First-principles data

VTaO$_{5}$ (C2/m), +2% isotropic strain within the (001) plane by DFT (PBE) -> volume 16.6 A^3/atom; vs measured: unstrained VTaO5 (Pnma): volume 16.19 Å³/atom (diffraction)
Rb3NbSe4 (I-42m) by DFT (PBE) -> volume 46.9 A^3/atom